{"compound": "hafnium diselenide (HfSe₂)", "system": "2D form", "method": "DFT (PBE)", "ionization potential [eV]": 5.44}
{"compound": "1T-TiSe2", "space_group": "P-3m1", "method": "PET-MAD-S 1.6 (machine-learned potential)", "remark": "doubtful: it includes the strain energy of another functional's geometry", "formation energy per atom [eV/atom]": -1.29}
{"compound": "Ga₂InN₃", "space_group": "No. 36", "system": "(100) face, 14.9 Å thin film", "method": "HSE06@PBE", "ionization potential [eV]": 6.86}
{"compound": "PbSn₂MgO₄", "space_group": "No. 107", "method": "SevenNet-l3i5+D3(BJ) (machine-learned potential)", "elastic stiffness constant C44 [GPa]": 10.45, "highest phonon frequency at q = 0 for the cell used in the calculation [cm⁻¹]": 520.3, "Poisson's ratio (Hill)": 0.299}
{"compound": "ferrous metasilicate (FeSiO₃)", "space_group": "No. 15", "system": "(001) face, 5.0 Å thin film", "method": "DFT (PBE)", "surface energy γ [J/m^2]": 0.84}
{"compound": "GaTeCl", "space_group": "No. 58", "method": "SCAN", "remark": "doubtful: it includes the strain energy of another functional's geometry", "formation energy per atom [eV/atom]": -0.82}
{"compound": "L10 NiCo", "system": "(110) face, 6.9 Å thin film", "method": "SevenNet-0 (machine-learned potential)", "surface energy γ [J/m^2]": 2.08}
{"compound": "Heusler-type trimanganese silicide", "method": "r2SCAN meta-GGA", "DOS within ~0.4 eV of E_F [states/eV per atom]": 0.858, "spin polarization ratio near the Fermi energy [%]": 23.40, "highest spin magnetic moment among all atomic sites [μ_B]": 2.833, "experimental value": "ordered moment 1.72 μB (for Mn, the larger of two Mn sites' moments, at a low temperature, by neutron diffraction, on a single crystal)"}